Computed values

| Compound | Symmetry | Case | Method | Remark | Result | lab value |
|---|---|---|---|---|---|---|
| intermetallic Ca2AgPd3Al4 | P-4m2, #115 | - | DFT (r2SCAN) | - | density 5.284 g/cm³; mean distance to the nearest neighbour 2.666 Å; lattice constant a 4.351 Å; lattice constant c 10.21 Å; mean distance from the Ca site to its 18 nearest neighbours 3.394 Å | - |
| SO2 | Aea2 | at 0.5 GPa | rev-vdW-DF2 | - | mean electron mass 2.32 m_e | - |
| intermetallic MoIrCo5Al | Amm2, #38 | -1.5% (100) biaxial strain | DFT (r2SCAN) | doubtful: the average over energy may be far from the value at the Fermi level itself, and can even change the other way | density of states within about 0.2 eV of the Fermi level 1.083 states/eV per atom | - |
| Pb2MgSn2S5 | R-3m | - | DFT-PBEsol | - | density of states within about 0.2 eV of the Fermi level 0.027 states/eV per atom | - |
| Zr2Fe2GeSb | I-42d, #122 | - | DFT (r2SCAN) | - | density 7.155 g/cm³; mean distance to the nearest neighbour 2.606 Å; lattice constant a 6.106 Å; lattice constant c 12.16 Å; mean distance from the Fe site to its 8 nearest neighbours 2.641 Å | - |
| Cu3Au-type MnPt3 | - | - | BLYP | - | elastic constant C12 141.7 GPa; elastic constant C44 72.36 GPa; largest spin moment on one atom 3.840 μB; Poisson's ratio (Hill average) 0.348; longitudinal speed of sound in a polycrystal 3.839 km/s; transverse speed of sound in a polycrystal 1.855 km/s | ordered moment = 3.6 μB (Cu3Au type, for Mn, 77 K, neutron diffraction and magnetization) |
| tungsten molybdenum chromium nitride W2Mo2CrN5 | P3m1, #156 | ε_[0001] = +1.5%, uniaxial | LDA (VWN) | - | calculated band gap 0.00 eV | - |
| tantalum nickel aluminum germanide TaNi2Al2Ge | I4/mmm, #139 | - | DFT-PBEsol | - | energy of formation -0.42 eV/atom | - |
| tantalum tin selenide Ta2SnSe4 | Imm2, #44 | - | rev-vdW-DF2 | - | density of states within about 0.2 eV of the Fermi level 0.388 states/eV per atom | - |
| C40 TiSi2 | P6222 | +1% biaxial strain in the (10-10) plane | DFT (LDA) | - | volume 13.8 Å³/atom | unstrained TiSi2 (Fddd): volume = 14.14 Å³/atom (diffraction) |
| intermetallic Rh5Ni4 | C2/m, #12 | - | DFT-PBEsol | - | energy of formation 0.05 eV/atom | - |
| intermetallic Zr3Fe2Cu | Cmmm, #65 | - | DFT-PBEsol | - | volume 15.8 Å³/atom | - |
| MnCu5Sb | P4/mmm | - | MGGAC | - | density of states within about 0.2 eV of the Fermi level 0.380 states/eV per atom; spin polarisation near the Fermi level -14.51 %; largest spin moment on one atom 4.002 μB | - |
| gadolinium molybdenum oxide Gd2MoO2 | I4/mmm, #139 | ε_[001] = -1%, uniaxial | PBEsol+DMFT | - | largest lasting moment of a d shell in the paramagnet 4.099 μB; largest instantaneous moment of a d shell 4.210 μB | - |
| strontium lutetium bismuth oxide Sr2LuBiO6 | C2/m, #12 | +1.6% biaxial strain in (010), no Poisson relaxation | DFT (r2SCAN) | - | calculated band gap 2.15 eV | - |
| Mn2Mo2Cr3Ru | Pmmm | at 6 GPa | DFT-PBEsol | doubtful | lattice constant a 2.945 Å; lattice constant b 4.083 Å; lattice constant c 8.218 Å; density 9.390 g/cm³; mean distance to the nearest neighbour 2.492 Å; shortest distance from Mn to its first shell of neighbours 2.505 Å | - |
| Ta3CoBi | P21/m | on the lattice of Zr3CoBi | SG4 | - | calculated band gap 0.00 eV | - |
| Au2HgGeS4 | I-42m, #121 | - | vdW-DF | - | calculated band gap 0.00 eV | - |
| iron gallium aluminum nitride Fe4GaAlN2 | P-6m2, #187 | - | DFT-PBEsol | - | density 7.088 g/cm³; mean distance to the nearest neighbour 2.061 Å; lattice constant a 2.831 Å; lattice constant c 11.75 Å; mean distance from the Fe site to its 3 nearest neighbours 1.897 Å | - |
| TiMoNiRu5 | Pmm2 | on the lattice of TiMoNiAl5 | DFT (r2SCAN) | - | mean distance to the nearest neighbour 2.623 Å; mean distance from the Ru site to its 12 nearest neighbours 2.755 Å | - |
| UAsTe | P4/nmm, #129 | +1.5% (001) biaxial strain | MS0 | - | calculated band gap 0.00 eV | unstrained UAsTe (UGeTe type, I4/mmm): band gap = 0 eV (metallic, no gap) |
| KMgAsO4 | I-4, #82 | - | DFT-PBEsol | - | volume 17.6 Å³/atom | - |
| Zr2WGe2 | P4/mbm | - | DFT-PBEsol | - | energy of formation -0.67 eV/atom | - |
| Mg2Zn2STe3 | R3m | - | DFT (r2SCAN) | - | shear modulus (Hill average) 17.43 GPa; Young's modulus (Hill average) 46.35 GPa; elastic constant C11 68.56 GPa; elastic constant C12 32.94 GPa; elastic constant C13 29.39 GPa | - |